[DFT-PBEsol] orthorhombic Ba₅P₄ (Pnma), uniaxial [001] strain of +0.8%: cell length a = 8.268 angstrom, unit-cell parameter b = 16.39 angstrom, c-axis length = 8.445 angstrom, mass density = 4.704 g/cm^3, average nearest-neighbor distance = 2.982 angstrom, shortest center-to-vertex distance in the Ba coordination polyhedron = 3.161 angstrom; vs experimental value: Ba5P4 (Pnma): a = 8.33, b = 16.503, c = 8.405 Å (diffraction, on the paper's own axes)
[DFT-r2SCAN] tetragonal In₂NiO₄ (I4/mmm): magnetic moment per atom = 0.24 μB per atom